DFT results

hexagonal-diamond Ge [P63/mmc], -3% biaxial strain in the (0001) plane by GFN1-xTB (tight binding) (remark: without LO-TO splitting) → highest phonon wavenumber at q = 0 (without LO–TO splitting) 255 cm^-1 [lab value: unstrained Ge (4-layer polytype, P63/mmc): highest zone-centre phonon 299 cm⁻¹ (powder, Raman)]
In3GaN3As [Amm2, #38] by TPSS → atomic volume 17.6 Å3/atom
In4GaAl2P7 [R3m] by DFT-PBE → direction-averaged hole mass mh (harmonic mean) 0.211 m_0
cobalt monocarbide (CoC) [Pnma, #62], with the lattice vectors of CoB by DFT-r2SCAN → density of states within about 0.2 eV of the Fermi energy 0.617 states/eV per atom, spin polarisation near the Fermi level -9.93 %, max. atomic spin moment ms 0.149 μ_B
Cs2Zn3N2S [P6/mmm] by PBE+D3(BJ) → E_f -0.11 eV per atom
Pb4SSeTe2 [Pmm2, #25], -1.6% equibiaxial strain in (010) by DFT-PBEsol → strain energy 7.536 meV/atom, avg. in-plane stress (+ = tension) -2.585 GPa
OsCoSb4 [P2/m], -1% biaxial strain in the (001) plane by SevenNet-l3i5 (machine-learned potential) → strain energy 1.684 meV/atom, avg. in-plane stress (+ = tension) -1.325 GPa
CuAu-ordered GaAlN2 [P-4m2, #115], (110)-plane biaxial strain: +3%, cell clamped out of plane by DFT-PBEsol → calculated minimum vertical band gap 2.289 eV
RbAgO [P4/nmm, #129] by MACE-MPA-0 (machine-learned potential) → atomic volume 33.8 Å3/atom [lab value: RbAgO (I-4m2): volume 24.55 Å³/atom (diffraction)]
wurtzite aluminum nitride, uniaxially strained by -1% along [0001] by PBE+D2 → calculated E_gap 4.12 eV [lab value: unstrained AlN (wurtzite, P63mc): band gap 6.3 eV (298 K)]
ZnSc2GeO6 [I4/m] by r2SCAN+rVV10 → electron band mass 1.62 m_0
WC-type VN [P-6m2], at 9 GPa by MACE-MPA-0 (machine-learned potential) → enthalpy relative to the rock-salt phase 66.53 meV/atom
Ga5AlP6 [Pm], +3% biaxial strain in the (001) plane, other dimensions held by HSE06@PBE → calculated E_gap 1.96 eV
WMoCSi [Pmm2, #25] by DFT-PBE → density of states within about 0.2 eV of the Fermi energy 0.476 states/eV per atom, Fermi velocity averaged over the Fermi surface 3.784 10⁵ m/s, polycrystalline shear modulus in the Voigt-Reuss-Hill approximation 111.0 GPa, Hill Young's modulus EH 289.9 GPa, νH 0.306, vL (polycrystal) 6.231 km/s
YScGaN3 [Imm2, #44], with the lattice vectors of YScInN3 by DFT (LDA) → lowest q = 0 optical phonon frequency ν_opt (minus sign if imaginary) -187.5 cm^-1, mean high-frequency relative permittivity 10.34, isotropically averaged refractive index n(λ → ∞) 3.216
FeNbTe3 [P2_1/m, #11], ferromagnetic by vdW-DF-cx → magnetic moment 0.35 Bohr magnetons per atom
Mo2Se3Te [P-3m1, #164], P-3m1 atomic arrangement with 6% mixed pairs by PBE+D3(BJ) → E_f -0.57 eV per atom
Ti2SeS [Imm2, #44], -1.5% equibiaxial strain in (100) by PET-OMAD-S (machine-learned potential) → strain energy 6.425 meV/atom, avg. in-plane stress (+ = tension) -4.483 GPa
gamma-copper(I) iodide [F-43m, #216], -1.5% equibiaxial strain in (111) by PET-OMAD-S (machine-learned potential) → strain energy 3.126 meV/atom, avg. in-plane stress (+ = tension) -1.268 GPa
ScBi2SbTe6 [R3m, #160], +1.2% equibiaxial strain in (0001) by PBE+D3(BJ) → c-axis length 59.90 angstrom, theoretical density 6.949 g cm⁻³, average nearest-neighbor distance ⟨dNN⟩ 3.020 angstrom, d_min(Sb–first shell) 2.995 angstrom, longest Sb–neighbour distance in the first coordination sphere 3.188 angstrom, (0001) out-of-plane strain -1.162 %
Pb2HfTiO6 [P4mm, #99], pressure: 10 GPa by DFT-PBE → cell parameter a 3.980 angstrom, c-axis length 8.102 angstrom, theoretical density 9.535 g cm⁻³, average nearest-neighbor distance ⟨dNN⟩ 2.073 angstrom
NbMnIrNi [Pmm2, #25], uniaxially strained by +0.5% along [100] by DFT-PBEsol → magnetic moment 0.00 Bohr magnetons per atom
MnFe3Ni4 [P2/m], -1.5% biaxial strain in the (001) plane by DFT-PBEsol → atomic volume 10.5 Å3/atom
Mg2HgZnS4 [Cm, #8] by PET-OMat-S (machine-learned potential) (remark: without LO-TO splitting) → highest phonon wavenumber at q = 0 (without LO–TO splitting) 347 cm^-1
W2Ta3 [Fmmm, #69], uniaxially strained by -2% along [100] by EAM (force field) → atomic volume 16.9 Å3/atom
bismuth selenide (Bi2Se3) [Pnma, #62], (010)-plane biaxial strain: -4.5%, cell clamped out of plane by DFT (LDA) → strain energy 33.97 meV/atom, avg. in-plane stress (+ = tension) -5.244 GPa
PbFe2TiO6 [R3, #146], with the lattice vectors of BaFe2TiO6 by DFT-HSE06 → calculated E_gap 2.56 eV
In3GaN4 [P63mc] by r2SCAN+D4 (remark: doubtful: it includes the strain energy of another functional's geometry) → energy relative to the P2/m phase -272.4 meV/atom
YScN2 [P4/mmm] by DFT (LDA) (remark: without LO-TO splitting) → highest phonon wavenumber at q = 0 (without LO–TO splitting) 537 cm^-1
In3ScAl2N6 [P31m, #157], uniaxially strained by -1.6% along [11-20] by DFT-PBE → c-axis length 5.510 angstrom, theoretical density 5.300 g cm⁻³, average nearest-neighbor distance ⟨dNN⟩ 1.996 angstrom, d_min(N–first shell) 1.890 angstrom, longest N–neighbour distance in the first coordination sphere 2.201 angstrom, avg. transverse strain εT 0.487 %
BiTeI, sheet, +0.75% biaxial strain in its plane by PET-OMAD-S (machine-learned potential) → lowest q = 0 optical phonon frequency ν_opt (minus sign if imaginary) 61.95 cm^-1
ZrTiSn2Se8 [P2/m, #10], with the lattice vectors of ZrTiSn2S8 by DFT (LDA) → density of states within about 0.4 eV of the Fermi energy 0.297 states/eV per atom